DFT results

At the r2SCAN level, Sc-doped AlN in the planar-constrained layered hexagonal phase (41.7% overall cation substitution, dopants only in every other (0001) plane) (fully relaxed Al$_{28}$Sc$_{20}$N$_{48}$ supercell) shows an a lattice parameter of 3.485 Å and a lattice constant c of 4.314 Å.

At the r²SCAN+rVV10 level, lutetium-doped wurtzite Ga$_{0.75}$Sc$_{0.25}$N (8.33% of cation sites) (no applied stress, one SQS realization with cell contents Ga$_{32}$Sc$_{12}$Lu$_{4}$N$_{48}$) (remark: not checked against measurements) shows an a lattice parameter of 3.316 Å and a lattice constant c of 5.194 Å.

At the LDA level, wurtzite AlN with B on 8.33% of the cation sites and Gd on 8.33% of the cation sites (stress-free, one quasi-random Al40B4Gd4N48 cell) (remark: not checked against measurements) shows an a lattice parameter of 3.113 Å and a lattice constant c of 4.933 Å.

At the LDA level, wurtzite-structure GaN containing 4.17 at.% beryllium and 4.17 at.% tin relative to total cations (no applied stress, one SQS realization with cell contents Ga$_{44}$Be$_{2}$Sn$_{2}$N$_{48}$) (remark: not checked against measurements) shows an a lattice parameter of 3.152 Å and a lattice constant c of 5.137 Å.

According to LDA, cubic rocksalt (B1) Al$_{0.67}$Sc$_{0.33}$N with calcium and hafnium substituting 2.08% and 2.08% of the cations, respectively (no applied stress, one SQS realization with cell contents Al$_{30}$Sc$_{16}$HfCaN$_{48}$) (remark: not checked against measurements) has an a lattice parameter of 4.206 Å.

In the lab, SrPd2P2 (I4/mmm) shows a = 4.241, c = 9.719 Å (diffraction). At the r2SCAN level, SrPd2P2 (space group I4/mmm) shows a unit-cell parameter a of 4.248 Å and a lattice parameter c of 9.774 Å.

At the LDA level, defective CaTiO$_{3}$ in the perovskite structure with 1 Ca vacancy and 2 Ti-site Nb per 8 f.u. (zero-stress geometry in P1, lowest-energy atomic arrangement found, axes chosen so that a$_{pc}$ ≤ b$_{pc}$ ≤ c$_{pc}$) (remark: not checked against measurements) shows a unit cell parameter a of 3.779 Å, a b of 3.787 Å, a lattice parameter c of 3.793 Å, a volume per f.u. of 54.28 Å³, a mean interoctahedral B–X–B bond angle of 153.1 deg and a maximum deviation from 90° of the angles between lattice vectors of 1.3 deg.

Measurements on Re2C (P63/mmc) find a = 2.842, c = 9.858 Å (powder XRD). According to r2SCAN, Re$_{2}$C (space group P6$_{3}$/mmc, hexagonal) has a unit-cell parameter a of 2.846 Å and a lattice parameter c of 9.845 Å.

At the PBEsol level, orthorhombic Pca2_1 ZrO$_{2}$ with La and Al on 3.12% and 3.12% of the cation sites and compensating V_O on 1.56% of the O sites (no applied stress, one SQS realization with cell contents Zr$_{30}$LaAlO$_{63}$) (remark: not checked against measurements) shows an a lattice parameter of 5.256 Å, a lattice parameter b of 5.040 Å and a lattice constant c of 5.089 Å.

According to LDA, wurtzite-structure ZnO containing 16.7 at.% sodium and 16.7 at.% aluminum relative to total cations (no applied stress, one SQS realization with cell contents Zn$_{32}$Na$_{8}$Al$_{8}$O$_{48}$) (remark: not checked against measurements) has an a lattice parameter of 3.220 Å and a lattice constant c of 5.132 Å.

According to r²SCAN+rVV10, polar orthorhombic (Pca21) Hf0.5Zr0.5O2 with Ca on 3.12% of the cation sites and compensating vacancies on 1.56% of the O sites ((111) film at 0% biaxial strain, one quasi-random Zr16Hf15CaO63 cell) (remark: not checked against measurements) has an a lattice parameter of 5.251 Å, a lattice parameter b of 5.049 Å and a lattice constant c of 5.083 Å.

At the HSE06 level, polar orthorhombic (Pca21) Hf0.5Zr0.5O2 with Mn on 9.38% of the cation sites and compensating vacancies on 4.69% of the O sites (stress-free, one quasi-random Zr15Hf14Mn3O61 cell) (remark: not checked against measurements) shows an a lattice parameter of 5.221 Å, a lattice parameter b of 5.057 Å and a lattice constant c of 5.088 Å.

According to PBEsol, perovskite SrTiO3 with 1 C for Ti in 4 formula units (stress-free, space group P1, pseudocubic axes a ≤ b ≤ c) (remark: not checked against measurements) has a unit cell parameter a of 3.899 Å, a b of 3.932 Å, a lattice parameter c of 3.934 Å, a volume per f.u. of 60.24 Å³, a mean interoctahedral B–X–B bond angle of 158.8 deg and a maximum deviation from 90° of the angles between lattice vectors of 2.2 deg.

At the LDA level, lutetium-doped wurtzite GaN (33.3% of cation sites) ((0001) growth plane, -1% biaxial strain, disorder represented by a single quasi-random Ga$_{32}$Lu$_{16}$N$_{48}$ supercell) (remark: not checked against measurements) shows an a lattice parameter of 3.294 Å and a lattice constant c of 5.273 Å.

According to HSE06, wurtzite-structure AlN containing 25 at.% zinc and 8.33 at.% tungsten relative to total cations (no applied stress, one SQS realization with cell contents Al$_{32}$Zn$_{12}$W$_{4}$N$_{48}$) (remark: not checked against measurements) has an a lattice parameter of 3.181 Å and a lattice constant c of 5.081 Å.

According to r2SCAN, zinc blende GaN with Zn on 8.33% of the cation sites and Si on 8.33% of the cation sites (stress-free, one quasi-random Ga40Zn4Si4N48 cell) (remark: not checked against measurements) has an a lattice parameter of 4.477 Å.